Calculations on Ba6Se3TeS2 (space group No. 12) with HSE yield a lowest optical phonon frequency at Γ (imaginary shown as negative) of 49.53 1/cm.

With GGA-PBEsol, we obtain for Au3Nb2 (space group No. 71) a lowest optical phonon frequency at Γ (imaginary shown as negative) of 63.96 1/cm.

Calculations on ScGe2SbS5 (space group No. 8) with optPBE-vdW yield a calculated E_gap of 1.10 eV.

With r²SCAN, we obtain for Cu2Ni3La (space group No. 191) a mean atomic volume of 14.4 A^3/atom.

Calculations on Sr2AuCu (space group Amm2) with GGA-PBEsol yield a compression modulus of 37 GPa.

With r2SCAN+D3(BJ), we obtain for Hg2AsI2 (space group No. 2) (under 8 GPa) (remark: without LO-TO splitting) a highest-frequency Γ mode without LO–TO splitting of 267 1/cm.

Calculations on Cd3ZnSTe3 (space group Amm2) with HISS yield a directional harmonic mean hole mass ⟨1/mh*⟩⁻¹ of 0.262 m_0.

Calculations on GaAsO4 (space group I41/amd) with GGA-PBEsol yield a lowest optical phonon frequency at Γ (imaginary shown as negative) of 38.91 1/cm, an average high-frequency dielectric constant of 4.490 and an isotropically averaged refractive index n(λ → ∞) of 2.119.

Calculations on Ga2Bi5ScO2 (space group No. 139) with HSE yield a formation energy of -0.31 eV/atom.

Calculations on Bi4O7 (space group No. 2) (-3% equibiaxial strain in (100)) with GGA-PBEsol yield a calculated lowest direct band-gap energy E_dir of 1.154 eV. In experiments on unstrained Bi4O7 (P-1), the band gap is 1.89 eV (optical gap quoted from earlier work).

With GGA-PBEsol, we obtain for AuNb2 (space group No. 140) a DOS near EF (about ±0.2 eV) of 0.913 states/eV per atom, a Hill shear modulus of 78.77 GPa, a modulus of elasticity (Hill average) of 208.8 GPa, an elastic stiffness c11 of 289.2 GPa, an elastic stiffness c12 of 161.2 GPa and an elastic stiffness c13 of 143.3 GPa.

With r2SCAN+D3(BJ)+SOC, we obtain for Mo3Nb2Hf (space group No. 65) a mean atomic volume of 16.9 A^3/atom.